Cs2AgIBr2 (Pnma): theory against experiment

Band gap
- experiment: 3.53 eV (optical gap, powder, UV-vis spectrum)
- calculated, HSEsol: 3.79 eV
- calculated, an optimally tuned hybrid with spin-orbit coupling: 5.53 eV